First-principles data

MgH2 (space group P-3m1); r2SCAN; mean atomic volume 12.0 Å^3/atom; vs observed: MgH2 (P42/mnm): volume = 10.27 Å³/atom (diffraction)
orthorhombic O5TaV (space group Pnma, orthorhombic); r2SCAN; mean atomic volume 13.1 Å^3/atom